{"compound": "C8H6Se2", "space_group": "P21/c", "system": "at 1 GPa", "method": "B1WC", "calculated direct band gap [eV]": 3.469}
{"compound": "C14H10In2Cl4O4", "space_group": "P-1", "system": "on the lattice of C14H10Al2Cl4O4", "method": "r²SCAN+D3(BJ)", "lowest zone-centre optic mode frequency (negative when imaginary) [1/cm]": 41.44}
{"compound": "Cu3NbS4", "space_group": "I-42m", "method": "M05-2X", "calculated VBM–CBM gap [eV]": 4.0}
{"compound": "SnCu2SiP4", "space_group": "I-4", "method": "DFT (PBEsol)", "density of states within about 0.2 eV of the Fermi energy [states/eV per atom]": 0.483, "shear modulus (VRH average) [GPa]": 20.89, "Young's modulus (Voigt–Reuss–Hill average) [GPa]": 58.25, "C11 [GPa]": 102.9, "C12 [GPa]": 90.94, "C13 [GPa]": 79.87}
{"compound": "NiPt2Ti3Si3", "space_group": "P3m1", "system": "-2% uniaxial strain along [11-20]", "method": "HSE06 hybrid DFT", "calculated direct band gap [eV]": 1.778}
{"compound": "Os7W6", "space_group": "R-3m", "method": "PET-OMat-S (machine-learned potential)", "bulk modulus K [GPa]": 323}
{"compound": "AlTi4C2Te", "space_group": "P-6m2", "method": "r²SCAN+rVV10", "remark": "doubtful: it includes the strain energy of another functional's geometry", "E_form [eV per atom]": -0.8}
{"compound": "PtMn3", "space_group": "P-4m2", "system": "+1.5% biaxial strain in the (100) plane", "method": "PBEsol+SOC", "density of states within about 0.4 eV of the Fermi energy [states/eV per atom]": 1.062, "maximum spin magnetic moment on a single atom [Bohr magnetons]": 2.739, "maximum absolute m_orb over all atomic sites [Bohr magnetons]": 0.045, "experiment": "unstrained PtMn3 (Cu3Au type, Pm-3m): ordered moment = 3 μB (for Mn, 77 K, atomically ordered)"}
{"compound": "ZrHfBa2F12", "space_group": "C222", "system": "+1.5% biaxial strain in the (100) plane", "method": "HSE06 hybrid DFT", "longest Zr bond length in the first coordination shell [angstrom]": 2.228, "strain along the (100) plane normal [%]": -0.636}
{"compound": "CuS (copper(II) sulfide)", "space_group": "P3m1", "method": "SevenNet-0 (machine-learned potential)", "atomic volume [Å^3/atom]": 18, "experiment": "CuS (P63/mmc): volume = 17.04 Å³/atom (diffraction)"}
{"compound": "TiPt2S3Se3", "space_group": "P3m1", "system": "on the lattice of HfPt2S3Se3", "method": "rVV10", "C44 [GPa]": 16.03, "Poisson's ratio (Hill)": 0.220}
{"compound": "Ga2S3 (gallium(III) sulfide)", "space_group": "Cm", "method": "HSE06 hybrid DFT", "calculated VBM–CBM gap [eV]": 2.6, "experiment": "Ga2S3 (Cc): band gap = 3.2 eV"}
{"compound": "PbSnO3 (lead metastannate)", "space_group": "C2/m", "system": "+1.5% biaxial strain in the (001) plane, other dimensions held", "method": "HSE06 hybrid DFT", "calculated direct band gap [eV]": 3.224, "experiment": "unstrained PbSnO3 (Fd-3m): band gap = 2.8 eV (powder, UV-vis diffuse reflectance)"}
{"compound": "C6Al2Cl10N2Te4", "space_group": "P-1", "method": "HSE06+D3(BJ)", "remark": "doubtful: it includes the strain energy of another functional's geometry", "E_form [eV per atom]": -0.5}
{"compound": "HgSnPb2Te4", "space_group": "Cmmm", "method": "PET-MAD-S 1.6 (machine-learned potential)", "atomic volume [Å^3/atom]": 33}
{"compound": "Ni4BSi", "space_group": "P4/mmm", "method": "PET-OMat-S (machine-learned potential)", "shear modulus (VRH average) [GPa]": 61.22, "Young's modulus (Voigt–Reuss–Hill average) [GPa]": 166.2, "C11 [GPa]": 268.4, "C12 [GPa]": 167.2, "C13 [GPa]": 144.0, "C33 [GPa]": 295.6}
{"compound": "Hf3Pt", "space_group": "Pm-3n", "method": "MACE-MPA-0 (machine-learned potential)", "atomic volume [Å^3/atom]": 20}
{"compound": "Ni4YB", "space_group": "P6/mmm", "system": "at 10 GPa", "method": "vdW-DF2", "density of states within about 0.4 eV of the Fermi energy [states/eV per atom]": 0.520}
{"compound": "W2NbS3Te3", "space_group": "Cm", "method": "r2SCAN meta-GGA", "density of states within about 0.2 eV of the Fermi energy [states/eV per atom]": 0.371}
{"compound": "CuCo3CaB", "space_group": "P6/mmm", "system": "-0.75% biaxial strain in the (0001) plane", "method": "DFT (PBEsol)", "density of states within about 0.4 eV of the Fermi energy [states/eV per atom]": 1.106, "spin polarization near the Fermi level [%]": -59.78, "maximum spin magnetic moment on a single atom [Bohr magnetons]": 0.861, "total energy per atom referenced to zero strain [meV/atom]": 0.775, "average in-plane stress (σxx + σyy)/2 (tensile > 0) [GPa]": -1.533}
{"compound": "FeScBa2O6", "space_group": "P4/mmm", "system": "spins up-up-down", "method": "r2SCAN meta-GGA", "magnetic moment [μ_B/atom]": 0.1}
{"compound": "NiFe3Mn4", "space_group": "I4/mmm", "method": "DFT (PBEsol)", "remark": "without LO-TO splitting", "highest phonon wavenumber at q = 0 (without LO–TO splitting) [1/cm]": 300}
{"compound": "Al6Ga2Mn", "space_group": "P-6", "method": "HSE06 hybrid DFT", "calculated VBM–CBM gap [eV]": 0.0}
{"compound": "YGe2", "space_group": "I41/amd", "system": "+2% biaxial strain in the (001) plane", "method": "HSE06 hybrid DFT", "density of states within about 0.2 eV of the Fermi energy [states/eV per atom]": 0.277, "total energy per atom referenced to zero strain [meV/atom]": 8.748, "average in-plane stress (σxx + σyy)/2 (tensile > 0) [GPa]": 3.111}
{"compound": "AuCaF5", "space_group": "P-1", "method": "SevenNet-0 (machine-learned potential)", "lowest zone-centre optic mode frequency (negative when imaginary) [1/cm]": 71.77}
{"compound": "PdMg2Sr", "space_group": "Cmcm", "method": "DFT (PBEsol)", "density of states within about 0.2 eV of the Fermi energy [states/eV per atom]": 0.601}
{"compound": "SnInSc4C2", "space_group": "P-6m2", "method": "r2SCAN meta-GGA", "calculated VBM–CBM gap [eV]": 0.0}
{"compound": "Na2CsAs", "space_group": "Fm-3m", "method": "HSE06 hybrid DFT", "atomic volume [Å^3/atom]": 29}
{"compound": "Fe5Hf", "space_group": "F-43m", "system": "-1% biaxial strain in the (001) plane", "method": "DFT (PBEsol)", "magnetic moment [μ_B/atom]": 1.6}
{"compound": "PS2", "space_group": "P42nm", "method": "HSEsol", "calculated VBM–CBM gap [eV]": 0.8}
{"compound": "Pt8SeS7", "space_group": "P1", "system": "-1.6% uniaxial strain along [010]", "method": "HSE06 hybrid DFT", "unit-cell parameter a [angstrom]": 6.492, "b lattice parameter [angstrom]": 6.379, "c [angstrom]": 6.661, "mass density [g/cm^3]": 11.22, "average nearest-neighbor distance [angstrom]": 2.319, "shortest S–X distance (X in the first shell) [angstrom]": 2.294}
{"compound": "rutile SnO2", "space_group": "P42/mnm", "system": "-1.5% biaxial strain in the (100) plane", "method": "rigid-ion Morse (force field)", "atomic volume [Å^3/atom]": 12, "experiment": "unstrained SnO2 (P42/mnm): volume = 11.92 Å³/atom (diffraction)"}